Computed values

PET-OMat-S (machine-learned potential) run on orthorhombic NiSi (No. 59) finished: average volume per atom = 11.6 A^3/atom [observed: NiSi (Pnma): volume 12.09 Å³/atom (diffraction)]
GGA-PBEsol run on tetragonal TiVO4 (No. 113) finished: average volume per atom = 10.0 A^3/atom
rev-vdW-DF2 run on SnCd4S4Se (R3m) (remark: doubtful) finished: average volume per atom = 21.5 A^3/atom
GGA-PBE run on CuPt-ordered In2PAs (No. 160), biaxially strained by -1.5% in the (0001) plane finished: average volume per atom = 27.2 A^3/atom
PET-MAD-S 1.6+D3(BJ) (machine-learned potential) run on Br2Cl3F3 (Cm), -2.4% uniaxial strain along [010] finished: average volume per atom = 20.4 A^3/atom
rigid-ion Morse (force field) run on ZrSiO4 (Imm2) finished: average volume per atom = 25.1 A^3/atom [observed: ZrSiO4 (I41/amd): volume 10.90 Å³/atom (diffraction)]
r2SCAN meta-GGA run on LaCuO3 (R-3c) finished: average volume per atom = 11.5 A^3/atom [observed: volume 11.54 Å³/atom (diffraction)]
GGA-PBE run on tetragonal HfWS4 (No. 115) finished: average volume per atom = 18.7 A^3/atom
GGA-PBEsol run on CdZnO2 (P3m1), -0.75% uniaxial strain along [0001] finished: average volume per atom = 13.9 A^3/atom
GGA-PBE run on orthorhombic NdFeSnGe (No. 71) finished: average volume per atom = 21.3 A^3/atom
GGA-PBE run on δ-WN (P-6m2), +1.5% uniaxial strain along [11-20] finished: average volume per atom = 10.4 A^3/atom [observed: unstrained WN (P-6m2): volume 10.23 Å³/atom (diffraction)]
GGA-PBEsol run on rhombohedral CoF3 (No. 167) (remark: doubtful) finished: average volume per atom = 11.1 A^3/atom [observed: volume 12.09 Å³/atom (diffraction)]
GGA-PBEsol run on cubic Pb3HgVP4 (No. 215), at p = 2 GPa finished: average volume per atom = 25.8 A^3/atom
GGA-PBEsol run on pyrite-type TiO2 finished: average volume per atom = 9.5 A^3/atom [observed: TiO2 (P42/mnm): volume 10.39 Å³/atom (300 K, diffraction)]
GFN1-xTB (tight binding) run on rhombohedral Ga3AlAs4 (No. 160) finished: average volume per atom = 23.4 A^3/atom
PET-MAD-S 1.6 (machine-learned potential) run on rhombohedral InAlNSb (No. 160), -0.75% [1-100] uniaxial strain finished: average volume per atom = 21.5 A^3/atom
SevenNet-0 (machine-learned potential) run on rutile SnO2 (No. 136) finished: average volume per atom = 12.6 A^3/atom [observed: volume 11.91 Å³/atom (diffraction)]
GGA-PBEsol run on WCrO6 (Cmmm) finished: average volume per atom = 13.8 A^3/atom
GGA-PBE run on orthorhombic MnFe3 (No. 65) finished: average volume per atom = 11.3 A^3/atom
SevenNet-0 (machine-learned potential) run on TiV2NbO8 (Pmmm) finished: average volume per atom = 11.2 A^3/atom
GGA-PBE run on monoclinic EuCaMn4P4 (No. 10), biaxially strained by +1.6% in the (001) plane finished: average volume per atom = 17.4 A^3/atom
GGA-PBEsol run on orthorhombic HfSnO4 (No. 59), at p = 8 GPa finished: average volume per atom = 10.7 A^3/atom
SevenNet-0 (machine-learned potential) run on orthorhombic Fe3PtPdNi (No. 38), +1.6% [100] uniaxial strain finished: average volume per atom = 13.2 A^3/atom
GGA-PBEsol run on orthorhombic Y3Sc4GaN8 (No. 47), -2% [100] uniaxial strain finished: average volume per atom = 12.1 A^3/atom
GGA-PBE run on cubic Cs2LiAlH6 (No. 225) finished: average volume per atom = 15.4 A^3/atom
SevenNet-0 (machine-learned potential) run on double perovskite Sr2CuWO6, +3% [100] uniaxial strain finished: average volume per atom = 13.1 A^3/atom [observed: unstrained Sr2CuWO6 (I4/m): volume 12.40 Å³/atom (diffraction)]
MACE-MPA-0 (machine-learned potential) run on tetragonal Y2ScInN4 (No. 119), biaxially strained by +3% in the (001) plane finished: average volume per atom = 14.1 A^3/atom
r2SCAN meta-GGA run on cubic Ca2OsH6 (No. 225) finished: average volume per atom = 10.5 A^3/atom
SevenNet-l3i5 (machine-learned potential) run on trigonal Sn7Si5 (No. 156), +1.2% [11-20] uniaxial strain finished: average volume per atom = 29.0 A^3/atom
GGA-PBE run on tetragonal Rb2BrI (No. 123) finished: average volume per atom = 41.1 A^3/atom
DFT-LDA run on tetragonal YTaO4 (No. 115) finished: average volume per atom = 10.9 A^3/atom [observed: YTaO4 (P2/c): volume 12.25 Å³/atom (diffraction)]
PBE+D3(BJ) run on Bi2OSI2 (P-4m2) finished: average volume per atom = 26.7 A^3/atom